crystal	space group	case	experiment	method	remark	result
BiHg2K2Sb	P-6m2	1 GPa	-	DFT (PBEsol)	-	volume 33 Å³ per atom
YScO3	P3m1	-	YScO3 (phase not stated): band gap = 5.8 eV (film, co-sputtered on Ge)	HSE06 hybrid DFT	-	computed band gap 5.2 eV
Mo2Ru	I4/mmm	-	-	vdW-DF-cx	-	density of states N(E) averaged over approximately EF ± 0.2 eV 0.776 states/eV per atom; average vF 6.096 10⁵ m/s
HfSiO4	Ima2	+0.5% uniaxial strain along [100]	-	SevenNet-0 (machine-learned potential)	-	energy difference ΔE with respect to the unstrained lattice 0.136 meV/atom; uniaxial stress (+ tensile, − compressive) 0.343 GPa
InSe	Fm-3m	in the InTe lattice	-	PBEsol+SOC	-	density of states N(E) averaged over approximately EF ± 0.2 eV 0.653 states/eV per atom; average vF 6.543 10⁵ m/s
CdS	P63mc	-	CdS (sphalerite, F-43m): band gap = 2.42 eV (298 K)	HSE06@PBE	-	computed band gap 2.1 eV
MoRuN2	R-3m	4 GPa	-	DFT-LDA	-	computed band gap 0.0 eV
PtSnS4	P2/m	-2.25% biaxial strain parallel to (001), zero out-of-plane strain	-	GW (G0W0 from PBE)	-	computed band gap 1.4 eV
MoZrN2	P-6m2	+1% biaxial strain parallel to (0001), zero out-of-plane strain	-	DFT-LDA	-	density of states N(E) averaged over approximately EF ± 0.2 eV 0.558 states/eV per atom; average vF 2.696 10⁵ m/s
Li2TaNbO6	R3	+2.25% biaxial strain in the (11-20) plane, other dimensions held	-	DFT (PBE)	-	hole effective mass (harmonic mean over directions) 1.983 m₀
Pb2Pd	I4/mcm	+4.5% biaxial strain parallel to (001), zero out-of-plane strain	-	DFT (PBE)	-	density of states N(E) averaged over approximately EF ± 0.2 eV 0.577 states/eV per atom; energy difference ΔE with respect to the unstrained lattice 39.40 meV/atom; average in-plane stress (tensile positive) 5.138 GPa
CoNiGeSi	Pmc21	-3% uniaxial strain along [001]	-	SCAN	-	density of states N(E) averaged over approximately EF ± 0.2 eV 0.239 states/eV per atom
InI	-	2D sheet	-	r2SCAN meta-GGA	-	average electron effective mass 0.25 m₀
alpha-quartz SiO2	-	uniaxially strained by -2% along [0001]	unstrained SiO2 (P3221): volume = 12.56 Å³/atom (diffraction)	non-SCC DFTB (tight binding)	-	volume 12 Å³ per atom
rutile TiO2	P42/mnm	-1.5% biaxial strain parallel to (001)	unstrained TiO2 (anatase, I41/amd): hole mass = 0.8 m_e (298 K)	GFN1-xTB (tight binding)	-	hole effective mass (harmonic mean over directions) 0.806 m₀; energy difference ΔE with respect to the unstrained lattice 3.339 meV/atom; average in-plane stress (tensile positive) -3.964 GPa
AlAuSe2	P3m1	-	-	revPBE	doubtful	average vF 3.308 10⁵ m/s
PbZnCu2S4	I-4	-	-	DFT-LDA	-	formation energy from the elements -0.5 eV/atom
Al2CoCu	P4/mmm	-	-	PET-OMat-S (machine-learned potential)	-	volume 12 Å³ per atom
NbScO4	P-4m2	6 GPa	-	DFT-LDA	-	hole effective mass (harmonic mean over directions) 1.163 m₀
2H-TaS2	-	6 GPa	TaS2 (2H, P63/mmc) at ambient pressure: highest zone-centre phonon = 400 cm⁻¹ (Raman spectroscopy)	PBE+D3(BJ)	without LO-TO splitting	top zone-centre optical mode 421 cm⁻¹
TaLiO3	Cmcm	-	TaLiO3 (rhombohedral, R3c): formation enthalpy = -1416 kJ/mol (powder, 298 K, oxide melt solution calorimetry with thermochemical cycle)	r2SCAN+rVV10	-	formation energy from the elements -2.8 eV/atom
AlNb2C MAX phase	P63/mmc	-	-	r2SCAN meta-GGA	-	density of states N(E) averaged over approximately EF ± 0.2 eV 0.368 states/eV per atom
ZnCdMgO3	P-3m1	P-3m1 ordering, 33% unlike pairs	-	GW (G0W0 from PBEsol)	-	computed band gap 2.3 eV
TiTa2Nb2Ru5	P4/mmm	-	-	r2SCAN meta-GGA	-	a-axis lattice constant 3.063 angstrom; unit-cell parameter c 16.59 angstrom; crystal density 11.74 g/cm3; mean distance to the closest neighbouring atom 2.690 angstrom; minimum first-shell coordination distance d_min of Ta 2.664 angstrom; largest Ta–ligand distance in the first coordination shell 3.386 angstrom